crystal & space group & system & functional & remark & cell volume per atom [A^3/atom] & observed \\
\hline
Cs2KLaF6 & Fm-3m & - & DFT-PBEsol & - & 22.5 & - \\
LuRu2 & Fd-3m & - & DFT-PBEsol & - & 16.7 & - \\
CdZn3O4 & R-3m & - & DFT-r2SCAN & - & 10.6 & - \\
InGa5P3Sb3 & P3m1 & at 3 GPa & GAM & - & 25.5 & - \\
SnSi3 & Imm2 & -1.6% uniaxial strain along [001] & DFT-PBEsol & - & 22.9 & - \\
L12 TiPd3 & Pm-3m & -0.75% biaxial strain in the (111) plane & SevenNet-l3i5 (machine-learned potential) & - & 15.0 & unstrained TiPd3 (Pm-3m): volume 13.94 Å³/atom (diffraction) \\
CdTe (cadmium(II) telluride) & Cm & - & DFT-PBEsol & - & 34.2 & CdTe (F-43m): volume 34.01 Å³/atom (diffraction) \\
Ag2CdSnSeS3 & Pm & - & DFT-HSE06 & doubtful: this method may have relaxed the cell to another structure than the given one & 26.8 & - \\
Ru2AuAl3 & Cmmm & - & DFT (LDA) & - & 13.6 & - \\
Au3VSe4 & P-43m & +0.75% biaxial strain in the (110) plane & DFT-HSE06 & - & 28.0 & - \\
ordered TaW0.5Mo0.5 & P4mm & - & PET-MAD-S 1.6 (machine-learned potential) & - & 16.9 & - \\
Mg6Se5O & P31m & - & DFT-PBEsol & - & 23.0 & - \\